Calculated properties

monoclinic Fe$_5$Ga [C2/m], uniaxially strained by +0.8% along [010]
functional: PET-OMat-S (machine-learned potential)
average volume per atom: 11.9 Å³ per atom

Rh3Sn [I4/mmm]
functional: DFT-HSE06
average volume per atom: 14.9 Å³ per atom

rutile (TiO$_2$)
functional: DFT-r2SCAN
average volume per atom: 10.5 Å³ per atom
observed: volume 10.38 Å³/atom (diffraction)

Pd2MgCu3 [P4/mmm]
functional: DFT-PBEsol
average volume per atom: 13.5 Å³ per atom

Sn2Zn2Se3Te [Cm]
functional: DFT-r2SCAN
average volume per atom: 28.4 Å³ per atom

rhombohedral V$_2$IrC [R3m]
functional: DFT-PBEsol
average volume per atom: 11.2 Å³ per atom

MgCd3HgO5 [P1]
functional: r2SCAN+rVV10
average volume per atom: 15.3 Å³ per atom

rhombohedral Mg$_2$SiGeSe$_6$ [R3]
functional: DFT-r2SCAN
average volume per atom: 21.9 Å³ per atom

monoclinic ordered In$_{0.75}$Al$_{0.25}$N [Pm]
functional: DFT-r2SCAN
average volume per atom: 14.2 Å³ per atom

cubic NbPt$_3$ [Pm$\bar{3}$m]
functional: DFT-r2SCAN
average volume per atom: 15.7 Å³ per atom
observed: NbPt3 (P21/m): volume 15.35 Å³/atom (diffraction)

trigonal BaSrCa$_2$O$_2$Te$_2$ [P3m1], +1.2% (0001) biaxial strain
functional: r2SCAN+D4
average volume per atom: 29.7 Å³ per atom

tetragonal RbKMgGeO$_4$ [I$\bar{4}$]
functional: SevenNet-l3i5 (machine-learned potential)
average volume per atom: 16.9 Å³ per atom

NaCl-type InTe, uniaxially strained by -2% along [111]
functional: DFT-HSE06
average volume per atom: 30.0 Å³ per atom
observed: unstrained InTe (Fm-3m): volume 29.22 Å³/atom (diffraction)

Ba4PBiO [I4mm]
functional: DFT-PBEsol
average volume per atom: 33.8 Å³ per atom

orthorhombic TiNbGaAl [Pmmm], -2% (100) biaxial strain
functional: vdW-DF3-opt2
average volume per atom: 15.7 Å³ per atom

tetragonal YScSb$_2$O$_8$ [I$\bar{4}$m2]
functional: DFT (LDA)
average volume per atom: 13.4 Å³ per atom

BiIn2SbTe6 [Pm], -1.5% biaxial strain in the (001) plane
functional: rVV10
average volume per atom: 33.5 Å³ per atom

orthorhombic ordered Sn$_{0.5}$Ge$_{0.2}$Si$_{0.3}$ [Imm2], -0.8% (100) biaxial strain
functional: DFT-r2SCAN
average volume per atom: 27.4 Å³ per atom

tetragonal MoGe$_2$, uniaxially strained by -1.6% along [001]
functional: r2SCAN+D3(BJ)
average volume per atom: 14.7 Å³ per atom
observed: unstrained MoGe2 (Pnma): volume 15.65 Å³/atom (diffraction)

rhombohedral BaPdZnIn [R3m]
functional: r2SCAN+SOC
average volume per atom: 26.9 Å³ per atom

Fr2Tl2I3Br [Pm], +1% uniaxial strain along [001]
functional: DFT-r2SCAN
average volume per atom: 50.3 Å³ per atom

cubic antiperovskite Sr$_3$GeO
functional: SG4
average volume per atom: 25.2 Å³ per atom
observed: Sr3GeO (Pnma): volume 25.73 Å³/atom (diffraction)

monoclinic CuCdAlS$_3$ [Cm], -1% (001) biaxial strain
functional: DFT-HSE06
average volume per atom: 20.6 Å³ per atom

BaZnGe3 [I4mm]
functional: DFT-r2SCAN
average volume per atom: 22.6 Å³ per atom